| crystal | space group | system | method | remark | result | experimental value |
|---|---|---|---|---|---|---|
| LiCuBr2(100) | No. 31 | film 6.0 angstroms in thickness | DFT-LDA | - | EA 2.74 eV | - |
| MgZn5O6 | No. 146 | neutral oxygen vacancy (site 4 of 4), supercell of 24 atoms | DFT (PBE) | - | mean outward NN displacement Δr around the defect -0.192 Å; maximum host-atom displacement Δr_max 0.253 Å | - |
| Fe2CoNi(100) | No. 139 | film 5.5 angstroms in thickness | DFT (PBE) | - | net spin moment 2.03 μ_B/atom | - |
| ordered GaP0.25As0.75 | No. 6 | germanium on the arsenic site (site 1 of 3), Ge doping level: 8.33% | DFT (PBEsol) | - | a-axis length 6.540 Å; lattice parameter b 3.936 Å; unit-cell edge length c 6.837 Å; average distance from the impurity site to the 4 nearest atoms 2.410 Å; change in cell volume per atom 0.010 % | - |
| Sn3Ge3Si4 | Cm | neutral Sn vacancy (next to 3 Ge and 1 Si), 30-atom cell | DFT (PBE) | - | net magnetic moment of the simulation cell (spin only) 0.001 μB; maximum site-projected spin moment 0.000 μB | - |
| TaAl | P4/mmm | (110) surface, 11.9 Å film | DFT (PBEsol) | - | calculated electronic band gap 0.00 eV | bulk TaAl (phase not stated): band gap = 0 eV (metallic, no gap) |
| Ta2NbN3(10-10) | No. 189 | film 18.0 angstroms in thickness | DFT (PBEsol) | - | surface formation energy 3.52 J/m² | - |
| Mg4Cd2P2I5Cl | No. 139 | - | PET-OMat-S (machine-learned potential) | - | E_form -0.67 eV per atom | - |
| Pb2SeTe | R-3m | (11-20) surface, 4.5 Å film | DFT (PBE) | - | surface formation energy 0.17 J/m² | - |
| orthorhombic BaTiO3 | - | neutral oxygen interstitial, 30-atom supercell at +2.4% (001) epitaxial strain | HSE06 hybrid DFT | - | calculated widest gap in the density of states around E_F 3.476 eV; calculated E_LUMO − E_HOMO 3.476 eV | undoped BaTiO3 (P4mm): band gap = 3.1 eV (powder, diffuse reflectance) |
| TiNbN2 | No. 187 | - | DFT (PBEsol) | without LO-TO splitting | highest optical phonon frequency at Γ 637 1/cm | - |
| NbTaV2O8 | Pm | - | DFT (PBEsol) | doubtful: it includes the strain energy of another functional's geometry | E_form -2.71 eV per atom | - |
| CdI2-type HfSe2 | - | chlorine on the selenium site, 1 out of 18 | r²SCAN+D3(BJ) | - | a-axis length 3.733 Å; unit-cell edge length c 6.224 Å; average distance from the impurity site to the 3 nearest atoms 2.693 Å; change in cell volume per atom -0.750 % | - |
| MoCo2B4(001) | No. 71 | film 18.5 angstroms in thickness | DFT (PBEsol) | - | average distance from each atom to its closest neighbor 1.925 Å; slab thickness d between the centres of the outermost atoms 16.78 Å; separation of the closest pair of atoms 1.782 Å | - |
| NiCu3 | No. 47 | - | DFT (PBE) | - | average band velocity magnitude at E_F 4.892 10⁵ m/s | - |
| MoSeTe | Pnma | sheet, 3 layers | DFT (PBEsol) | doubtful | DOS near E_F (about ±0.2 eV) 0.249 states/eV per atom | - |
| ordered SnS1.5Se0.5 | No. 26 | sheet, 2-layer | PBE+D3(BJ) | - | average distance from each atom to its closest neighbor 2.607 Å; vertical height h between the lowest and highest atoms 9.011 Å; average spacing between neighboring layers 5.901 Å | - |
| ordered Ge0.5Si0.5O2(100) | No. 113 | film 4.3 angstroms in thickness | DFT (PBEsol) | - | EA 5.44 eV | - |
| AlBAsSb | No. 160 | - | SevenNet-0 (machine-learned potential) | doubtful: it relaxed to a cell whose proportions differ from the given one's by over 8% | E_form 0.18 eV per atom | - |
| TiPdSi2(010) | No. 11 | film 3.5 angstroms in thickness | DFT (PBEsol) | - | surface formation energy 1.56 J/m² | - |
| B20 NiSi | No. 198 | neutral nickel vacancy, Ni-rich limit, 32-atom supercell | PET-OMat-S (machine-learned potential) | - | energy of formation 1.11 eV | - |
| gamma-In2S3 | - | sheet, 3-layer | HSE06@PBE | - | IP 7.28 eV | - |
| AlGaO3(11-20) | No. 161 | film 9.8 angstroms in thickness | DFT (PBEsol) | - | average distance from each atom to its closest neighbor 1.858 Å; slab thickness d between the centres of the outermost atoms 9.344 Å; separation of the closest pair of atoms 1.759 Å | - |
| In3GaSe2S2 | No. 160 | neutral antisite indium on the gallium sublattice, 32-atom supercell, +2.4% in-plane biaxial strain, (0001)-oriented in the ordered crystal's frame, pure-element reservoirs | rev-vdW-DF2 | - | energy of formation -0.11 eV | - |
| Ga2S2Te | I41md | Pb substituting for Ga, 1 in 12 | r²SCAN+rVV10 | doubtful: it includes the strain energy of another functional's geometry | energy of substitution 1.76 eV | - |
| Sb6Se4Te5 | No. 1 | neutral antisite selenium on the tellurium sublattice (site 5 of 5), supercell of 30 atoms | PBE+D3(BJ) | - | calculated E_LUMO − E_HOMO 0.119 eV | - |
| IrCuAl2 | No. 67 | - | r2SCAN meta-GGA | - | calculated electronic band gap 0.00 eV | - |
| MoAsF | No. 160 | sheet, 2-layer | PBE+D3(BJ) | doubtful | EA 5.10 eV | - |
| BN | - | sheet | HSEsol | - | calculated widest gap in the density of states around E_F 5.756 eV; calculated E_LUMO − E_HOMO 5.756 eV | - |
| In3Ga2AlSb6 | No. 1 | - | r²SCAN+D3(BJ) | - | calculated E_LUMO − E_HOMO 0.074 eV | - |
| ScIn2AlN4 | No. 111 | - | DFT (PBE) | - | a-axis length 4.872 Å; unit-cell edge length c 4.773 Å | - |
| delta-AuSn | P63/mmc | (10-10) surface, 11.3 Å film | PBE+D3(BJ) | - | work function Φ 4.26 eV | - |